[HSE06@PBE] Sn3S4Se2 (Cm), sheet, 1 layer (remark: doubtful): ionization potential = 6.60 eV
[GGA-PBE] ordered Ga₀.₅Al₀.₅P (112̄0) surface (P3m1), 7.8 Å slab: ionization potential = 5.70 eV
[GGA-PBE] kesterite Ag₂ZnSiSe₄ (100) surface, 6.0 Å slab: ionization potential = 5.63 eV
[r²SCAN] CdZnCl4, sheet: ionization potential = 8.29 eV
[GGA-PBE] α-PbO2-type tin(IV) oxide (100) surface, 4.7 Å slab: ionization potential = 7.68 eV; vs experiment: SnO2 (P42/mnm): ionisation energy 8.6 eV
[GGA-PBEsol] wurtzite cadmium(II) selenide (101̄0) surface, 11.2 Å slab: ionization potential = 5.68 eV; vs experiment: CdSe (P63mc): ionisation energy 6.62 eV (photoemission)
[r²SCAN] GaAlNP (112̄0) surface (P3m1), 7.0 Å slab: ionization potential = 5.43 eV
[DFT-LDA] GeSi₅ (010) surface (Imm2), H-capped slab of thickness 11.7 Å: ionization potential = 4.68 eV
[HSE] ordered In₀.₅Ga₀.₅S, neutral V_In in a sheet, 36 atoms per supercell (remark: doubtful): ionization potential = 6.64 eV
[HSEsol] ordered GaP₀.₅Sb₀.₅, (112̄0) thin film, approximately 8 Å thick, with Bi on the outermost Sb sites: ionization potential = 5.03 eV
[r²SCAN] Al3InN4 (Cm), (010) surface, 4.8 Å film: ionization potential = 5.36 eV
[PBEsol+D3] θ-Al2O3 (C2/m), (100) surface, 17.4 Å film: ionization potential = 6.95 eV
[PBE+D3] InBiBr₆, two-dimensional (2D) nanosheet: ionization potential = 7.12 eV
[optB88-vdW] 2H-SiC (P63mc), (10-10) surface, 8.0 Å film, hydrogen-capped: ionization potential = 5.09 eV
[r²SCAN] In₆SbAs₂P₃ (101̄0) surface (P31m), 19.5 Å slab: ionization potential = 5.00 eV
[r2SCAN+D3(BJ)] ordered Hf₀.₇₅Zr₀.₂₅Se₂ (C2/m), two-dimensional (2D) nanosheet, layer number N = 1: ionization potential = 5.92 eV
[DFT-LDA] Y₂Sc₂InN₅ (110) surface (I4/mmm), 7.1 Å slab: ionization potential = 3.83 eV
[GGA-PBEsol] α-platinic oxide (P3̄m1), two-dimensional (2D) nanosheet, 2-layer-thick film: ionization potential = 6.92 eV
[r2SCAN+D3(BJ)] ordered MgS₀.₅Se₀.₅ (112̄0) surface (P3m1), 10.4 Å slab: ionization potential = 6.61 eV
[GGA-PBE] MgZn₂O₃ (010) surface (Cmc2₁), 17.0 Å slab: ionization potential = 6.22 eV
[HSE06@PBE] ordered In₀.₅Ga₀.₅N (100) surface (Pmn2₁), 8.4 Å slab: ionization potential = 6.26 eV
[HSE03] SnBiSbTe₄ (R3m), two-dimensional (2D) nanosheet, layer number N = 1 (remark: doubtful): ionization potential = 5.17 eV
[r²SCAN] chalcopyrite BeSiAs₂ (110) surface (I4̄2d), 15.1 Å slab: ionization potential = 5.41 eV
[GGA-PBE] Cd₂ZnSe₃ (100) surface (I4̄m2), 6.4 Å slab: ionization potential = 5.60 eV
[HSE06@PBE] Bi₂InSbTe₃Se₃ (Cm), two-dimensional (2D) nanosheet, 2-layer-thick film: ionization potential = 5.38 eV
[HSE] ordered In₀.₅Ga₀.₅Sb (100) surface (Pmn2₁), 8.8 Å slab: ionization potential = 5.13 eV
[GGA-PBEsol] lithium nitride hydride (001) surface (I4₁/a), 12.3 Å slab: ionization potential = 2.45 eV
[r²SCAN] Hf₂Zr₂Te₃Se₃S₂, two-dimensional (2D) nanosheet: ionization potential = 5.33 eV
[HSE] ordered InP₀.₅As₀.₅ (112̄0) surface (R3m), 10.6 Å slab: ionization potential = 5.41 eV
[rev-vdW-DF2] PbGePBr (Pmn21), sheet, 2 layers: ionization potential = 5.40 eV
[GGA-PBE] LaZnSbO (100) surface (P4/nmm), 4.2 Å slab: ionization potential = 3.58 eV
[GGA-PBE] Hf3S5Te, sheet: ionization potential = 5.84 eV